{"compound": "ordered Sn0.2Ge0.1Si0.7", "space_group": "Imm2", "system": "+1.5% shear strain between [001] and [100]", "method": "LDA", "computed band gap [eV]": 0.00}
{"compound": "Hf2ZrS4Se2", "space_group": "P3m1", "system": "+1% biaxial strain in the (0001) plane", "method": "LDA", "computed band gap [eV]": 0.45}
{"compound": "metacinnabar (HgS)", "expt.": "HgS (F-43m): optical gap = 0.54 eV (film, absorption edge from transmission and reflection)", "method": "HSE06", "computed band gap [eV]": 0.32}
{"compound": "cubic perovskite SnPbO3", "space_group": "Pm-3m", "system": "at 2 GPa", "expt.": "SnPbO3 (Fd-3m) at ambient pressure: band gap = 2.8 eV (powder, UV-vis diffuse reflectance)", "method": "GW (G0W0 from PBE)", "computed band gap [eV]": 2.92}
{"compound": "Al3NPAs", "space_group": "P3m1", "system": "-2.4% biaxial strain in the (0001) plane, other dimensions held", "method": "rSCAN", "computed band gap [eV]": 0.00}
{"compound": "cubic TiPbO3", "system": "at 16 GPa", "method": "HSEsol", "computed band gap [eV]": 2.58}
{"compound": "ordered InCl0.5I0.5", "space_group": "Amm2", "method": "rev-vdW-DF2", "computed band gap [eV]": 1.02}
{"compound": "ordered Mg0.5Hg0.5S", "space_group": "P-4m2", "system": "on the lattice of CdHgS2", "method": "r2SCAN", "computed band gap [eV]": 1.34}